Computed values

Calculations on K<sub>4</sub>WO<sub>5</sub> (space group I4, #79) with DSH yield a computed minimum vertical band gap of 6.993 eV. Calculations on Hf<sub>2</sub>ZrTiO<sub>8</sub> (space group C2/m, #12) with evGW0@r²SCAN yield a computed minimum vertical band gap of 4.809 eV. With RS-DDH, we obtain for CaSnTeO<sub>6</sub> (space group P312, #149) (+2% axial strain in the [1-100] direction) a computed minimum vertical band gap of 5.818 eV. With HSE06, we obtain for In<sub>2</sub>Ga<sub>2</sub>BAs<sub>5</sub> (space group Cm, #8) (+2% axial strain in the [100] direction) a computed minimum vertical band gap of 0.761 eV, an energy difference ΔE with respect to the unstrained lattice of 3.770 meV atom⁻¹ and a uniaxial stress σ (positive in tension) of 2.056 GPa. Calculations on YTaO4 (space group P-4m2) (at 7.5 GPa) with GW (G0W0 from LDA) yield a computed minimum vertical band gap of 4.417 eV. In the lab, YTaO4 (C2/c) at ambient pressure shows an optical gap of 5.0 eV (single crystal, absorption edge from Tauc plots of polarized transmittance). Calculations on A-type lanthanum oxide ([1-100], [0001] shear strain component = +4.5%) with HSE06 yield a computed minimum vertical band gap of 5.397 eV, an energy difference ΔE with respect to the unstrained lattice of 6.660 meV atom⁻¹ and a shear component of the stress tensor of 2.904 GPa. Measurements on La2O3 (C-form, Ia-3) find an optical gap of 5.6 eV (film, onset of strong absorption, UV absorption edge). Calculations on Na<sub>2</sub>SrSe<sub>2</sub> (space group P-3m1, #164) (biaxial ε<sub>∥</sub> = +1%, (11-20) plane) with r²SCAN0 yield a computed minimum vertical band gap of 4.298 eV. With LAK, we obtain for MgBeSi<sub>2</sub>As<sub>4</sub> (space group I-4, #82) (biaxial ε<sub>∥</sub> = -2%, (001) plane) a computed minimum vertical band gap of 1.831 eV. Calculations on AuInSnTe<sub>4</sub> (space group I-4, #82) (using the AgInSnTe<sub>4</sub> cell parameters) with evGW0@r²SCAN yield a computed minimum vertical band gap of 0.904 eV. Calculations on InB<sub>2</sub>N<sub>3</sub> (space group P6<sub>3</sub>/m, #176) (under 1 GPa) with r2SCAN yield a computed minimum vertical band gap of 2.377 eV. With HSE06, we obtain for Cu2ZnHfS4 (space group Pmn21) a computed minimum vertical band gap of 2.623 eV and a harmonic mean of the directional hole effective masses of 0.900 m0. Calculations on SrPbHgO<sub>2</sub>Cl<sub>2</sub> (space group Cm, #8) (using the BaPbHgO<sub>2</sub>Cl<sub>2</sub> cell parameters) with WC yield a computed minimum vertical band gap of 2.831 eV. Calculations on KBaP (space group F-43m, #216) (biaxially strained by +2.4% in the (110) plane, cell otherwise fixed) with QSGW yield a computed minimum vertical band gap of 2.545 eV. With HSE06, we obtain for In<sub>4</sub>SiC<sub>4</sub> (space group P6<sub>3</sub>mc, #186) a computed minimum vertical band gap of 0.501 eV. Calculations on C<sub>2</sub>N<sub>2</sub>Se<sub>2</sub> (space group P2<sub>1</sub>2<sub>1</sub>2<sub>1</sub>, #19) with MN12-SX yield a computed minimum vertical band gap of 3.551 eV. Calculations on B<sub>4</sub>BiAsSb<sub>2</sub> (space group Amm2, #38) (biaxial ε<sub>∥</sub> = +0.8%, (001) plane) with evGW0@r²SCAN yield a computed minimum vertical band gap of 0.990 eV and a median photon energy of the optical transitions of 5.224 eV. Calculations on YAlGeO<sub>5</sub> (space group Pbam, #55) (biaxial ε<sub>∥</sub> = +4.5%, (010) plane) with B1WC yield a computed minimum vertical band gap of 5.251 eV. With HSE06+D3(BJ), we obtain for C<sub>3</sub>H<sub>5</sub>NO<sub>2</sub> (space group P-1, #2) a computed minimum vertical band gap of 7.248 eV. Calculations on InGaAlTe<sub>3</sub> (space group Cm, #8) (biaxial ε<sub>∥</sub> = +0.8%, (001) plane) with HSE06+D3 yield a computed minimum vertical band gap of 1.886 eV, an energy difference ΔE with respect to the unstrained lattice of 0.531 meV atom⁻¹ and a mean in-plane stress σ<sub>∥</sub> (positive = tensile) of 0.447 GPa. Calculations on double perovskite Ba<sub>2</sub>ZnMoO<sub>6</sub> with LDA yield a computed minimum vertical band gap of 2.373 eV. Calculations on La2ScAlO6 (space group R-3) with HSE12s yield a computed minimum vertical band gap of 6.366 eV and a median photon energy of the optical transitions of 10.52 eV. Calculations on Na2Li2TiS2O2 (space group C2/m) with r2SCAN yield a computed minimum vertical band gap of 0.446 eV. Calculations on Ba<sub>2</sub>Y<sub>2</sub>O<sub>5</sub> (space group P4/mmm, #123) with PBEsol yield a computed minimum vertical band gap of 2.207 eV. With HSE06, we obtain for MoS3 (space group Pnma) (+2.4% biaxial strain in the (001) plane, other dimensions held) a computed minimum vertical band gap of 1.980 eV.